{"formula": "Cu3Si4O10(OH)2", "sg": "P-1", "xc": "r2SCAN+U+rVV10", "volume [Å³ per atom]": 11}
{"formula": "CsAs3O6", "sg": "C2/c", "xc": "HSE06", "volume [Å³ per atom]": 27}
{"formula": "Gd2MgHfO6", "sg": "P21/c", "xc": "r2SCANh", "volume [Å³ per atom]": 12}
{"formula": "BaY2Zr6N9", "sg": "C2/m", "xc": "r²SCAN", "volume [Å³ per atom]": 13}
{"formula": "TiAu3", "sg": "I4/mmm", "xc": "r²SCAN", "volume [Å³ per atom]": 17}
{"formula": "YGeTe3", "sg": "P-31c", "xc": "r²SCAN", "volume [Å³ per atom]": 35}
{"formula": "Pt35SnS36", "sg": "Pmmm", "xc": "r2SCANh", "volume [Å³ per atom]": 19}
{"formula": "La11AgAl6B60", "sg": "P4/mmm", "xc": "r²SCAN", "volume [Å³ per atom]": 11}
{"formula": "Hg7Zn8MnSe8S8", "sg": "R3m", "xc": "r2SCAN+rVV10", "volume [Å³ per atom]": 24}
{"formula": "ordered ZnTe0.8Se0.2", "sg": "I-4", "xc": "HSEsol", "volume [Å³ per atom]": 27}
{"formula": "La2EuZnO5", "sg": "I4/mcm", "xc": "r²SCAN", "volume [Å³ per atom]": 15}
{"formula": "Zn8Ge6IrNbO24", "sg": "P-1", "case": "NSP calculation", "xc": "r2SCANh", "volume [Å³ per atom]": 10}
{"formula": "Ni4GeAs", "sg": "Pmn21", "xc": "r²SCAN", "volume [Å³ per atom]": 12}
{"formula": "double perovskite tricalcium tungstate", "measured": "volume 12.91 Å³/atom (diffraction)", "xc": "r2SCAN+rVV10", "volume [Å³ per atom]": 13}
{"formula": "AlTi7N8", "sg": "Fm-3m", "xc": "r²SCAN", "volume [Å³ per atom]": 9}
{"formula": "NaSc7Ta2C6Cl6", "sg": "C2/m", "xc": "r²SCAN", "volume [Å³ per atom]": 16}
{"formula": "SrCoAl4", "sg": "P6/mmm", "xc": "r²SCAN", "volume [Å³ per atom]": 19}
{"formula": "Ra2PdO3", "sg": "Immm", "xc": "r2SCAN+rVV10", "volume [Å³ per atom]": 19}
{"formula": "FeCu2Al2", "sg": "I4/mmm", "xc": "r²SCAN", "volume [Å³ per atom]": 12}
{"formula": "Cr4ZrN5", "sg": "P63/mmc", "xc": "r²SCAN", "volume [Å³ per atom]": 10}
{"formula": "Cs2C14Te3", "sg": "P-1", "xc": "r2SCAN+rVV10", "volume [Å³ per atom]": 20}
{"formula": "CoNi3H4", "sg": "Pm-3m", "xc": "r²SCAN", "volume [Å³ per atom]": 6}
{"formula": "LiCa7Te8F48", "sg": "I4mm", "xc": "r2SCAN0", "volume [Å³ per atom]": 20}
{"formula": "Fe3Pt", "sg": "Pm-3n", "measured": "Fe3Pt (Pm-3m): volume 12.97 Å³/atom (diffraction)", "xc": "BEEF-vdW", "volume [Å³ per atom]": 13}